First-principles data

## BaNCSCl (space group P2_1/m)
HSE results
calculated E_gap: 5.20 eV

## Na3Ag2Cl5 (space group Immm)
PBE+D3(BJ) results
calculated E_gap: 1.97 eV

## YNi2P2 (space group I4/mmm), (100) surface, 7.7 Å film
GGA-PBE results
calculated E_gap: 0.00 eV

## Mg3SSeTe(100) surface (space group Imm2), film 4.3 angstroms in thickness
HSE results
remark: doubtful: the cells may differ in a second way, such as a distortion that only some of them made, so their differences needn't come from the stated change
calculated E_gap: 3.32 eV

## TaWO4 (space group Cmmm)
GGA-PBE results
calculated E_gap: 0.00 eV

## Bi2SeTe2 (space group R3m), freestanding sheet, 2L
HSE06@PBE results
calculated E_gap: 0.89 eV
experimental value: Bi2SeTe2 (R-3m): band gap 0.3 eV (n-type)

## spinel CdIn2O4 (space group Fd-3m)
HSE06@PBE results
calculated E_gap: 2.28 eV

## zinc-blende AlP (space group F-43m)
HSE results
calculated E_gap: 2.36 eV
experimental value: band gap 2.42 eV (zincblende, 300 K, indirect)

## ferroelectric orthorhombic ZrO2
GGA-PBEsol results
calculated E_gap: 3.79 eV
experimental value: ZrO2 (P21/c): band gap 5.5 eV

## HfTe2 (space group P-3m1)
LDA (VWN) results
calculated E_gap: 0.00 eV

## CdZnSSe(010) surface (space group Pmc2_1), film 7.0 angstroms in thickness
HSE06@PBE results
calculated E_gap: 2.66 eV
experimental value: Cd0.5Zn0.5S0.5Se0.5 (wurtzite, P63mc): band gap 2.45 eV (film, 300 K, optical transmission)

## ordered Sn0.5Ge0.5O2 (space group I4_1md)
HSE06@PBE results
calculated E_gap: 2.46 eV

## CdAs2O6 (space group P-31m)
HSE06@PBE results
calculated E_gap: 3.89 eV

## K4ZnAs2 (space group R-3m), (11-20) surface, 11.4 Å film
PBE0@PBE results
calculated E_gap: 1.77 eV

## ordered Ga0.5Al0.5As (space group Pmn2_1)
HSE06@PBE results
calculated E_gap: 1.60 eV

## MoCr2Si6 (space group C222), (001) surface, 19.3 Å film
GGA-PBE results
remark: doubtful
calculated E_gap: 0.00 eV

## Ta3C2N (space group R32)
r²SCAN results
calculated E_gap: 0.00 eV

## HfPtS4 (space group C2/m)
HSE06@PBE results
calculated E_gap: 1.29 eV

## Na2ZrMoO6 (space group R3)
PBE0@PBE results
calculated E_gap: 4.53 eV

## InGaAlAs3 (space group P3m1)
HSE results
calculated E_gap: 0.75 eV

## CdI2-type PtO2
HSE06@PBE results
calculated E_gap: 2.82 eV
experimental value: PtO2 (P-3m1): band gap 1.3 eV (film, optical)

## tolbachite (CuCl2) (space group C2/m), freestanding sheet, 3L
PBE0 results
calculated E_gap: 3.16 eV

## InGaPAs(11-20) surface (space group R3m), film 4.0 angstroms in thickness
HSE results
calculated E_gap: 2.40 eV

## NaLiTi2O4 (space group C2/m), (010) surface, 7.3 Å film
LDA results
calculated E_gap: 0.00 eV

## antiperovskite Sr3NSb (space group Pm-3m)
r2SCAN0 results
calculated E_gap: 1.93 eV
experimental value: optical gap 1.15 eV (at an unstated temperature, by diffuse reflectance, on a powder)

## Al2InGa3Sb6(010) surface (space group Cm), film 13.1 angstroms in thickness
HSE03 results
calculated E_gap: 1.00 eV

## SnPb3I8 (space group P-3m1)
LDA results
calculated E_gap: 1.85 eV

## SnO (space group Pmn21), sheet, 4 layers
LDA results
calculated E_gap: 1.52 eV
experimental value: SnO (P4/nmm): optical gap 4.2 eV (nanostructure, 1 layer, electron energy-loss onset)

## double perovskite Ba2MgWO6 (space group Fm-3m)
GW (G0W0 from PBE) results
calculated E_gap: 4.35 eV

## Ti(11-20) surface (space group P6/mmm), film 4.5 angstroms in thickness
GGA-PBEsol results
calculated E_gap: 0.00 eV
experimental value: bulk Ti (hexagonal): band gap 0 eV (a metal, no gap)

## AlTaO4(110) surface (space group I4_1md), film 4.6 angstroms in thickness
HSE06@PBE results
calculated E_gap: 5.67 eV

## Pt2CdSn (space group P-6m2), (11-20) surface, 6.2 Å film
GGA-PBE results
calculated E_gap: 0.00 eV